First-principles data

When AlB3N4 in Pmm2 is calculated with PBE+D3(BJ), the mean electron effective mass is 0.86 m_e.
We ran PBEsol on FeCo<sub>3</sub> in Pmmm (-2% [010] uniaxial strain) and found that its calculated band gap is 0.00 eV.
When Cr2PI in Pmn21 is calculated with SevenNet-l3i5 (machine-learned potential) (remark: doubtful), the shear modulus (Hill average) is 42.38 GPa, the Young's modulus (Hill average) is 113.4 GPa, the Poisson's ratio (Hill average) is 0.338, the longitudinal speed of sound in a polycrystal is 5.480 km/s, the transverse speed of sound in a polycrystal is 2.711 km/s and the elastic Debye temperature is 340.4 K.
We ran LDA on Zr<sub>2</sub>CO in P4/mmm (remark: doubtful: it includes the strain energy of another functional's geometry) and found that its formation energy is -1.97 eV/atom.
When wurtzite AlN in P63mc (-0.75% biaxial strain in the (0001) plane) is calculated with PBE, the energy relative to the unstrained cell is 1.861 meV/atom and the mean in-plane stress, positive in tension is -3.482 GPa.
We ran LAK on indium nitride in P6<sub>3</sub>/mmc and found that its energy relative to the wurtzite structure is 412.0 meV/atom.
We ran PET-OMat-S (machine-learned potential) on GaBAsSb in R3m and found that its lowest optical phonon at the zone centre (negative if imaginary) is 66.43 cm⁻¹.
When Sc<sub>2</sub>AlGa<sub>3</sub>Sb<sub>6</sub> in Cm (under 1.5 GPa) is calculated with optB88-vdW, the density of states within about 0.4 eV of the Fermi level is 0.469 states/eV per atom.
Experimentally, Ge3N4 (P31c) has a = 8.202, c = 5.941 Å (powder) and a density of 5.25 g/cm³ (α). When Ge3N4 in P31c is calculated with PBEsol, the lattice constant a is 8.230 Å, the lattice constant c is 5.951 Å, the density is 5.212 g/cm³ and the mean distance to the nearest neighbour is 1.835 Å.
We ran LDA on θ-alumina in C2/m (-1.6% [010] uniaxial strain) and found that its longest distance from O to its first shell of neighbours is 1.965 Å and its mean transverse strain is 0.366 %.
When Li<sub>2</sub>Sn<sub>2</sub>O<sub>5</sub> in Ccc2 (+1.5% [010] uniaxial strain) is calculated with rigid-ion Morse (force field), the volume is 15.8 Å³/atom.
We ran SevenNet-0 (machine-learned potential) on BaCuGaP<sub>2</sub> in I-4m2 (-0.5% [100] uniaxial strain) and found that its energy relative to the unstrained cell is 0.120 meV/atom and its uniaxial stress, positive in tension is -0.375 GPa.
When C15 LaNi2 in Fd-3m (+1.5% biaxial strain in the (111) plane, other dimensions held) is calculated with PBE, the density of states within about 0.2 eV of the Fermi level is 0.585 states/eV per atom, the energy relative to the unstrained cell is 4.963 meV/atom and the mean in-plane stress, positive in tension is 3.087 GPa.
When Ga<sub>3</sub>NPAs in P3m1 is calculated with r2SCAN, the volume is 17.9 Å³/atom.
As measured, TiO2 (anatase, I41/amd) has a hole mass of 0.8 m_e. We ran PBE on titanium dioxide in P4<sub>2</sub>/nmc (remark: doubtful) and found that its hole mass (harmonic mean over directions) is 1.167 m_e.
When Mo<sub>2</sub>CoPtSi<sub>2</sub> in R-3m is calculated with LDA, the formation energy is 0.13 eV/atom.